formula  space group  case  functional  remark  result  experimental value
Pt3HgIn2  #123  -  r²SCAN  -  calculated band gap 0.00 eV  -
MgHfN2  #156  (11-20) in-plane biaxial strain of -0.5%  r2SCANh  -  calculated band gap 3.47 eV  -
SrGeBr6  #225  -  r²SCAN  -  formation energy -1.15 eV/atom  -
Fe2Co5Ni5  #12  (010)-plane biaxial strain: +1%, cell clamped out of plane  GGA-PBEsol  -  mean distance to the nearest neighbour 2.452 Å; shortest distance from Ni to its first shell of neighbours 2.447 Å; longest distance from Ni to its first shell of neighbours 2.512 Å  -
Pt4NiAg  #123  non-spin-polarized  LAK  doubtful: it includes the strain energy of another functional's geometry  energy relative to the ferromagnetic start 400.5 meV per Ni atom  -
Mg2GaAl3O8  #160  (10-10) in-plane biaxial strain of -2.4%  r²SCAN  -  calculated smallest direct gap 4.589 eV  -
chalcopyrite copper indium sulfide  -  -  r²SCAN  -  median energy of the optical transitions 4.282 eV  -
Ag2AuCu5  #38  pressure: 5 GPa  r²SCAN  -  reflectance at 589 nm 77.25 %; refractive index at 589 nm 0.881; extinction coefficient at 589 nm 3.456; refractive index at 193 nm 1.093; extinction coefficient at 193 nm 1.465  -
Bi3SbS2Te4  #160  -  HSE06+D3(BJ)  -  calculated band gap 0.98 eV  -
SiC2N4  Pn-3m  +3.6% biaxial strain in the (111) plane, other dimensions held  HSE  -  mean distance to the nearest neighbour 1.288 Å; shortest distance from C to its first shell of neighbours 1.214 Å; longest distance from C to its first shell of neighbours 1.217 Å  -
Cu3AgCd2Si2Te8  #5  -  BLYP  -  volume 31.6 Å³/atom  -
krypton  #229  -  rVV10  -  volume 43.3 Å³/atom  -
Nb4Ge2BC  P312  -  MACE-MPA-0 (machine-learned potential)  -  bulk modulus 188 GPa  -
ZrVCu2Sn4  #99  -  WC  -  density of states within about 0.2 eV of the Fermi level 0.434 states/eV per atom  -
Sr3Ag2Zn2Sb4  P-3m1  -  MACE-MPA-0 (machine-learned potential)  -  shear modulus (Hill average) 21.38 GPa; Young's modulus (Hill average) 54.16 GPa; elastic constant C11 81.66 GPa; elastic constant C12 33.63 GPa; elastic constant C13 22.14 GPa; elastic constant C33 46.85 GPa  -
ZrTiVN4  #36  -  r2SCAN+SOC  -  calculated band gap 0.00 eV  -
Cs2HfClBr5  #107  -  r²SCAN  -  formation energy -2.10 eV/atom  -
In2Al5P5As2  #160  -  r²SCAN  -  volume 22.6 Å³/atom  -
RuO2  C2/m  -  GFN1-xTB (tight binding)  -  volume 11.2 Å³/atom  RuO2 (P42/mnm): volume 10.45 Å³/atom (diffraction)
Nb2TiMo  #123  uniaxially strained by +1% along [001]  CHGNet 0.3.0 (machine-learned potential)  -  energy relative to the unstrained cell 0.328 meV/atom; uniaxial stress, positive in tension 0.590 GPa  -
GaAlSe2  #187  (0001) in-plane biaxial strain of -2%  r2SCAN+D3(BJ)  -  electron effective mass 0.60 m_e  -
C3H3IN2O3  #11  pressure: 4.5 GPa  rVV10  without LO-TO splitting  highest zone-center phonon 3152 cm-1  -
Cd4S2SeTe  #156  -  LDA  -  bulk modulus 56 GPa  -
TiNb2Pb  #131  -  PET-OMat-S (machine-learned potential)  without LO-TO splitting  highest zone-center phonon 273 cm-1  -